orthorhombic SrCaMg4In2Sn2 [#38] / DFT-LDA / near-Fermi-level density of states (DOS, window half-width ≈ 0.2 eV) 0.284 states/eV per atom
nitratine (NaNO3) / DFT (r2SCAN) / mean atomic volume 12.2 A^3/atom; vs measured: volume = 12.48 Å³/atom (293 K, diffraction)
monoclinic SnSi4Ge2C [#6], +2% biaxial strain in the (001) plane / DFT (r2SCAN) / mean atomic volume 20.1 A^3/atom
monoclinic WAs2 [#12], +2.4% biaxial strain in the (010) plane, other dimensions held / PET-OMat-S (machine-learned potential) / lowest zone-centre optic mode frequency (negative when imaginary) 117.1 1/cm
tetragonal CuHg2AlS4 [#121] / PET-OMAD-S (machine-learned potential) / mean atomic volume 21.4 A^3/atom
wurtzite MgTe, -2% uniaxial strain along [11-20] / hybrid DFT (HSE06) (remark: without LO-TO splitting) / top zone-centre optical mode 267 1/cm
orthorhombic Al4As3Sb [#25], +1% biaxial strain in the (001) plane, other dimensions held / hybrid DFT (HSE06) / calculated direct band gap 1.531 eV
orthorhombic TiNb2RuN2 [#44], on the lattice of TiMo2RuN2 / DFT (PBEsol) / calculated bandgap energy 0.00 eV